Calculated properties

formula	method	lattice parameter a [Å]	lattice constant b [Å]	c-axis length [Å]	expt.
demicheleite-(Br) (BiSBr)	r²SCAN+D3(BJ)	8.234	4.060	9.856	a = 8.155, b = 4.064, c = 9.86 Å (powder X-ray diffraction, on the paper's own axes)